First-principles data

Calculations on wurtzite gallium arsenide with rSCAN yield a calculated E_g (direct) of 0.918 eV. When GaAs (F-43m) is measured, the band gap is 1.43 eV (bulk).

With GGA-PBE, we obtain for ScCdInO4 in R3m a conduction-band effective mass of 0.24 m₀.

With GGA-PBE, we obtain for CsCuBr3 in P63/mmc a crystal density of 4.453 g/cm3, a nearest-neighbor distance averaged over all atoms of 2.863 angstrom, a cell parameter a of 7.646 angstrom, a cell length c of 6.424 angstrom and an average of the 2 shortest interatomic distances from the Br site of 2.623 angstrom.

With MACE-MPA-0 (machine-learned potential), we obtain for orthorhombic calcium selenate (CaSeO₄) in Cmcm a min. optical phonon freq. at Γ (imag. as negative) of 53.63 cm^-1.

With GGA-PBEsol, we obtain for RbYSn2O6 in I-42m a calculated E_g (direct) of 1.472 eV.

Calculations on orthorhombic ordered Sn₀.₂₅Si₀.₇₅ in Fmm2 (under biaxial strain of -0.75% in the (010) plane) with GGA-PBEsol yield a distance from tin to the furthest atom in its first coordination sphere of 2.612 angstrom and a (010) out-of-plane strain of 0.675 %.

Calculations on alpha-quartz silica (under biaxial strain of -1.2% in the (0001) plane) with PBEsol+D3(BJ) (remark: doubtful) yield a harmonic mean of the directional hole effective masses of 3.136 m₀.

With GGA-PBE, we obtain for monoclinic MgZn₅O₆ in Cm (under biaxial strain of -0.8% in the (001) plane) a cell parameter a of 11.90 angstrom, a unit-cell edge length b of 3.268 angstrom, a cell length c of 7.824 angstrom, a crystal density of 5.041 g/cm3, a nearest-neighbor distance averaged over all atoms of 1.993 angstrom and a minimum first-shell coordination distance d_min of O of 1.974 angstrom.

With PBE+U, we obtain for monoclinic Rb₂Cr₆O₁₃ in C2/m a cell volume per atom of 13 A^3/atom.

Calculations on orthorhombic PbSi₃ in Fmm2 with GGA-PBEsol yield a crystal density of 4.743 g/cm3, a nearest-neighbor distance averaged over all atoms of 2.424 angstrom, a cell parameter a of 4.045 angstrom, a unit-cell edge length b of 9.699 angstrom, a cell length c of 10.41 angstrom and an average of the 4 shortest interatomic distances from the Pb site of 2.654 angstrom.

With GGA-PBE, we obtain for monoclinic SbNb₂AsO₁₀ in Pm (under biaxial strain of +3.6% in the (001) plane) a N(E) within ~0.4 eV of E_F of 0.130 states/eV per atom, a strain energy of 30.54 meV atom⁻¹ and an average in-plane stress (tensile positive) of 10.02 GPa.

With r²SCAN, we obtain for trigonal Ga₂NP in P3m1 a cell parameter a of 3.525 angstrom, a cell length c of 11.59 angstrom, a crystal density of 4.910 g/cm3 and a nearest-neighbor distance averaged over all atoms of 2.084 angstrom.

Calculations on Ga4TeSe3 in P3m1 (+2.25% shear strain between [1-100] and [0001]) with r2SCAN+D3(BJ) yield a calculated energy gap of 0.9 eV.

With GGA-PBE, we obtain for V3Zn2C in P4132 an E_form of -0.3 eV atom⁻¹.

With PET-OMat-S (machine-learned potential), we obtain for orthorhombic In₂GaN₂Sb in Imm2 a K_0 of 85 GPa.

With DFT-LDA, we obtain for LiInOTe in Pmm2 (-1.6% biaxial strain in the (001) plane) a cell volume per atom of 20 A^3/atom.

With MACE-MPA-0 (machine-learned potential), we obtain for gallium phosphide (GaP) a cell volume per atom of 21 A^3/atom. Measurements on it find a volume of 20.24 Å³/atom (diffraction).

Calculations on monoclinic CdMnO₂ in C2/m with PBE+U (remark: doubtful) yield a cell volume per atom of 12 A^3/atom.

With rVV10, we obtain for monoclinic MnPS₄ in C2/m a crystal density of 2.837 g/cm3, a nearest-neighbor distance averaged over all atoms of 2.119 angstrom, a cell parameter a of 10.94 angstrom, a unit-cell edge length b of 7.606 angstrom, a cell length c of 6.025 angstrom and an angle between the a and c axes of the conventional cell of 90.56 deg.

Calculations on pyrite-type germanium dioxide (at p = 6 GPa) with TPSS yield a calculated energy gap of 1.6 eV. Experimentally, GeO2 (rutile, P42/mnm) at ambient pressure has a band gap of 4.68 eV (10 K, optical absorption).

Calculations on W2Mo2GeSi7 in P4mm (+1.2% biaxial strain in the (001) plane) with GGA-PBE yield a N(E) within ~0.4 eV of E_F of 0.137 states/eV per atom, a strain energy of 5.532 meV atom⁻¹ and an average in-plane stress (tensile positive) of 5.352 GPa.

Calculations on a 2D slab of Bi₃SbS₆ with HSE06@PBE yield a calculated energy gap of 1.4 eV.

Calculations on tetragonal ordered Cd₀.₅Hg₀.₅Te in P4̄m2 with PET-OMat-S (machine-learned potential) yield an arithmetic mean of the Voigt and Reuss shear moduli of 13.56 GPa, an E_Hill of 35.78 GPa, an elastic stiffness coefficient c11 of 55.28 GPa, an elastic stiffness coefficient c12 of 16.21 GPa, an elastic stiffness coefficient c13 of 27.76 GPa and an elastic stiffness coefficient c33 of 43.43 GPa.

With DFT-LDA, we obtain for hexagonal TiIn₂Bi₂As in P6̄m2 (at p = 1 GPa) a cell parameter a of 4.462 angstrom, a cell length c of 10.77 angstrom, a crystal density of 6.890 g/cm3, a nearest-neighbor distance averaged over all atoms of 2.653 angstrom and an average of the 3 shortest interatomic distances from the Ti site of 2.576 angstrom.

Calculations on monoclinic InGa₂N₃ in Cm with GGA-PBE yield a cell parameter a of 12.28 angstrom, a unit-cell edge length b of 3.328 angstrom, a cell length c of 7.985 angstrom, a crystal density of 6.248 g/cm3, a nearest-neighbor distance averaged over all atoms of 1.999 angstrom and an angle between the a and c axes of the conventional cell of 105.1 deg.

With GGA-PBEsol, we obtain for AuCd-type MoPt an E_form of -0.4 eV atom⁻¹.

Calculations on a sheet of HfVS4 (-1.6% uniaxial strain in its plane, at right angles to a shortest lattice vector) with GGA-PBEsol yield a cell parameter a of 3.399 angstrom, a unit-cell edge length b of 5.796 angstrom, a nearest-neighbor distance averaged over all atoms of 2.396 angstrom, a geometric thickness (center to center of the outermost atoms) of 2.983 angstrom, a minimum first-shell coordination distance d_min of S of 2.377 angstrom and a distance from sulfur to the furthest atom in its first coordination sphere of 2.492 angstrom.

With rev-vdW-DF2, we obtain for trigonal YGe₂SbTe₅ in P3m1 (keeping the ScGe₂SbTe₅ lattice) a calculated energy gap of 0.5 eV.

Calculations on orthorhombic ordered Ba₀.₅Ca₀.₅H₂ in Pmn2₁ with SevenNet-l3i5 (machine-learned potential) yield a K_0 of 31 GPa.

Calculations on wurtzite indium phosphide in P6₃mc (ε_[11̄00] = -0.8%, uniaxial) with SevenNet-l3i5 (machine-learned potential) (remark: without LO-TO splitting) yield an ω_max(Γ) of 333 cm^-1. In experiments on InP (F-43m), the highest zone-centre phonon is 304 cm⁻¹ (at room temperature, by Raman scattering, on a single crystal).

With DFT-LDA, we obtain for hexagonal cobalt aluminide (CoAl) in P6₃/mmc (magnetic ordering: ferromagnetic) a cell volume per atom of 11 A^3/atom.

With MS2, we obtain for monoclinic TiWAl₆ in C2/m a N(E) within ~0.2 eV of E_F of 0.220 states/eV per atom.